Computed values

compound	symmetry	case	lab value	method	remark	E_f [eV/atom]
FeB-type titanium monosilicide	-	-	formation enthalpy -164.6 kJ/mol, or -0.853 eV/atom (298 K)	BLYP	doubtful: it includes the strain energy of another functional's geometry	-0.54
Ti4Al3Si4Ge	C2, monoclinic	-	-	PBE	-	-0.41
InGaAsSb	Pmn21	-	-	r2SCAN	doubtful: it includes the strain energy of another functional's geometry	-0.29
AlGa7P7Sb	Cm, monoclinic	-	-	PBE+D3(BJ)	-	-0.34
C15 YNi2	-	-	-	PBE	-	-0.42
La4Pt4BiSb3	P-43m, cubic	-	-	r2SCAN	-	-1.26
SrBiSbO6	P312, trigonal	-	-	r2SCAN+rVV10	-	-1.84
Ti2WSi5Ge	C2, monoclinic	-	-	PBEsol	-	-0.56
Ga2AlInAs2BiSb	Pm	-	-	PBEsol	-	-0.13
As2S2Te	I4_1md, tetragonal	-	-	PET-OMat-S+D3(BJ) (machine-learned potential)	-	-0.01
In6P4SbAs	Cm, monoclinic	-	-	r2SCAN	-	-0.34
Y3SeS2	Immm	-	-	PBE	doubtful: it includes the strain energy of another functional's geometry	-2.00
BaSrTiHfO6	I-4, tetragonal	-	-	MACE-MPA-0 (machine-learned potential)	-	-3.38
PtVSi	P6_3/mmc, hexagonal	-	-	PBEsol	-	-0.59
W2MoReS8	-	2D slab	-	MACE-MPA-0 (machine-learned potential)	-	-0.73
orthorhombic-I hafnium oxide	Pbca, orthorhombic	-	HfO2 (monoclinic, P21/c): formation enthalpy -1113 kJ/mol (298 K)	PBEsol	-	-3.62
Ba3PbS2O10	Cm, monoclinic	-	-	PBE	-	-2.12
Al6N3As2P	P31m	-	-	LDA	-	-0.74
PtRuPd2Ni2Si3	Amm2, orthorhombic	-	-	PBEsol	-	-0.64
aluminum nitride	-	-	formation enthalpy -318 kJ/mol (298 K, Kubaschewski thermochemical tables)	PBEsol+D3(BJ)	doubtful: it includes the strain energy of another functional's geometry	-1.56
Ti4MoWNi2Si8	Cm, monoclinic	-	-	RPBE	doubtful: it includes the strain energy of another functional's geometry	-0.39
PdNiGeSi	Pmm2, orthorhombic	-	-	PET-OMat-S (machine-learned potential)	-	-0.33
potassium tetrabromopalladate(II)	P4/mmm, tetragonal	-	formation enthalpy -908.8 kJ/mol, or -1.346 eV/atom	revPBE	-	-1.34
Ca2Pb3Sb3	P-4m2, tetragonal	-	-	PET-OMat-S (machine-learned potential)	-	-0.37
InGa2P3	Imm2, orthorhombic	-	-	PBEsol	-	-0.32
PbZr3O4F6	Fm-3m, cubic	-	-	PBEsol	-	-3.42
phenacite-type germanium nitride	-	-	Ge3N4 (phase not stated): formation enthalpy -15.7 kcal/mol, or -0.0973 eV/atom (298 K)	PBE	doubtful	0.01
TiNiSi2	Pmn2_1, orthorhombic	-	-	vdW-DF-cx	doubtful: it includes the strain energy of another functional's geometry	-0.58
MgZn3CdO5	Cm	-	-	PBEsol	-	-1.62
LuNbSe6	Pm	sheet, 1 layer	-	WC	doubtful: it includes the strain energy of another functional's geometry	-0.86
1T-SnSSe	-	-	-	PET-OMAD-S (machine-learned potential)	doubtful: it includes the strain energy of another functional's geometry	-0.38
AuCuSn2	P-3m1	-	-	PET-OMat-S (machine-learned potential)	-	-0.13